Formula & Symmetry & System & expt. & Theory & Remark & Result \\
\hline
Y5NiSe4 & I4/m, tetragonal & (001)-plane biaxial strain: +2.4% & - & DFT-HSE06 & - & calculated band-gap energy 0.0 eV \\
C2H8FN4O4P & Cc, monoclinic & at a pressure of 4.5 GPa & C2H8FN4O4P (Cc) at ambient pressure: volume 9.40 Å³/atom (120 K, diffraction) & r²SCAN+D3(BJ) & - & mean atomic volume 8 Å³/atom \\
HfWO4 & I41md, tetragonal & lattice fixed to that of IrWO4 & - & vdW-DF-cx & - & N(E) within ~0.4 eV of EF 0.376 states/eV per atom \\
WTeO6 & P6/mmm, hexagonal & (11-20)-plane biaxial strain: -1.2% & - & DFT-r2SCAN & - & mean atomic volume 14 Å³/atom \\
Heusler MnPd2Sb & - & - & saturation moment per atom 1.1 μB (L2_1 Heusler) & DFT-PBEsol & - & magnetic moment 1.1 μB per atom \\
GaVO4 & C2/m & - & - & DFT-PBEsol & - & hole effective mass (harmonic mean over directions) 2.274 m_e \\
beta-cristobalite silica & I-42d, tetragonal & (100)-plane biaxial strain: -2.4% & unstrained SiO2 (P42/mnm): optical gap 8.75 eV (single crystal, 290 K, optical absorption threshold) & DFT-HSE06 & - & calculated direct band gap 7.820 eV; ΔE vs. the undeformed cell 6.459 meV per atom; average of the two in-plane principal stresses (tension taken as positive) -2.576 GPa \\
AgAlSe2O8 & C2/m, monoclinic & - & - & DFT-PBEsol & - & calculated direct band gap 1.460 eV \\
LaCuPb & P63mc, hexagonal & (10-10)-plane biaxial strain: -0.75% & - & DFT-HSE06 & - & mean atomic volume 25 Å³/atom \\
ZnVO3 & R-3 & - & - & N12 & doubtful: it includes the strain energy of another functional's geometry & E_f -1.9 eV atom⁻¹ \\
Ti3NiS6 & R-3, rhombohedral & (0001)-plane biaxial strain: -0.8% & unstrained Ti3NiS6 (R-3): volume 16.95 Å³/atom (diffraction) & DFT-r2SCAN & - & mean atomic volume 17 Å³/atom \\
ordered CaAuGa1.5Al0.5 & Cm, monoclinic & uniaxially strained by +2.4% along [100] & - & MS-B86bl & - & N(E) within ~0.2 eV of EF 0.286 states/eV per atom \\